r2SCAN, from the Fermi surface predicts that Al2GeAs in P-4m2 has an average plasma frequency of 4.24 eV.

r2SCAN, from the Fermi surface predicts that ReWTa2 in Fm-3m has an average plasma frequency of 6.92 eV.

r2SCAN, from the Fermi surface gives ordered Ga0.2Al0.8 in R-3m an average plasma frequency of 11.26 eV.

r2SCAN, from the Fermi surface predicts that ordered AuCd0.75Zn0.25 in Pmma has an average plasma frequency of 8.02 eV.

r2SCAN, from the Fermi surface gives Ti3LiS4 in P-3m1 an average plasma frequency of 1.98 eV.

r2SCAN, from the Fermi surface predicts that Zr2CN in R-3m has an average plasma frequency of 6.46 eV.

r2SCAN, from the Fermi surface predicts that cubic BiO2 has an average plasma frequency of 3.49 eV.

r2SCAN, from the Fermi surface gives MoZn3Ga3 in R-3m an average plasma frequency of 5.36 eV.

r2SCAN, from the Fermi surface predicts that SrCa2 in Immm has an average plasma frequency of 3.67 eV.

r2SCAN, from the Fermi surface predicts that NiScHo in Pnma has an average plasma frequency of 2.45 eV.

r2SCAN, from the Fermi surface gives In3Pt2Pd3 in Cmmm an average plasma frequency of 4.54 eV.

r2SCAN, from the Fermi surface gives NaBiInF6 in F-43m an average plasma frequency of 2.49 eV.

r2SCAN, from the Fermi surface predicts that Zr4O7F in P-43m has an average plasma frequency of 1.68 eV.

r2SCAN, from the Fermi surface predicts that Bi3Ba4O11 in Amm2 has an average plasma frequency of 1.30 eV.

r2SCAN+rVV10, from the Fermi surface gives Be3Ni2Zr in P6/mmm an average plasma frequency of 4.81 eV.

r2SCAN, from the Fermi surface gives MnP-type NiSi in Pnma an average plasma frequency of 5.43 eV. As measured, it has a plasma energy of 3.8 eV (Drude fit to optical constants).